Calculated properties

Crystal & Symmetry & System & Theory & Remark & Result & measured \\
\hline
Sn$_{4}$C$_{3}$Ge & P3m1 & (11$\bar{2}$0) plane strained biaxially by -1.5% & PW91 & - & cell volume per atom 19.1 Å3/atom & - \\
NaSb$_{2}$NbO$_{6}$ & P4mm & - & r2SCAN meta-GGA & doubtful: it includes the strain energy of another functional's geometry & formation energy from the elements -1.82 eV/atom & - \\
rock-salt barium selenide & - & ε_[111] = +1.2%, uniaxial & DFT (PBEsol) & - & static dielectric constant ε$_{0}$ 13.8 & unstrained BaSe (Fm-3m): static permittivity 10.7 \\
PdRuSi$_{4}$ & P4/mmm & - & DFT (PBE) & - & cell volume per atom 15.7 Å3/atom & - \\
In$_{2}$ZnY$_{2}$Li & P$\bar{6}$m2 & - & PET-OMat-S (machine-learned potential) & - & bulk modulus K 52 GPa & - \\
Fe$_{4}$TaHf & P6$_{3}$mc & - & DFT (PBEsol) & doubtful: it includes the strain energy of another functional's geometry & formation energy from the elements -0.26 eV/atom & - \\
GeSc$_{2}$SeTe$_{3}$ & Imm2 & - & DFT-LDA & - & mass density 5.756 g cm⁻³; mean NN distance 2.729 Å; unit-cell parameter a 5.650 Å; b 5.738 Å; lattice parameter c 11.11 Å; mean distance d$_{avg}$ of the 6 nearest atoms from the Sc site 2.829 Å & - \\
tetrataenite (NiFe) & - & (001) plane strained biaxially by -1% & AM05 & - & cell volume per atom 10.6 Å3/atom & unstrained NiFe (P4/mmm): volume 11.49 Å³/atom (diffraction) \\
ordered TiGe$_{0.5}$Si$_{1.5}$ & P2/c & +3% biaxial strain in (001), no Poisson relaxation & r2SCAN meta-GGA & - & mean NN distance 2.579 Å; shortest center-to-vertex distance in the Ti coordination polyhedron 2.583 Å; longest Ti–X distance (X = first-shell neighbor) 3.300 Å & - \\
Al$_{6}$GaFe$_{5}$Dy & Imm2 & - & DFT (PBE) & - & cell volume per atom 14.4 Å3/atom & - \\
ordered Ga$_{0.5}$Al$_{0.5}$N & P3m1 & (0001) plane strained biaxially by -1% & PET-OMat-S (machine-learned potential) & - & cell volume per atom 11.0 Å3/atom & - \\
ordered Sr$_{0.5}$Ca$_{0.5}$F$_{2}$ & R$\bar{3}$m & (0001) plane strained biaxially by +1.5% & DFT (PBEsol) & - & cell volume per atom 14.8 Å3/atom & - \\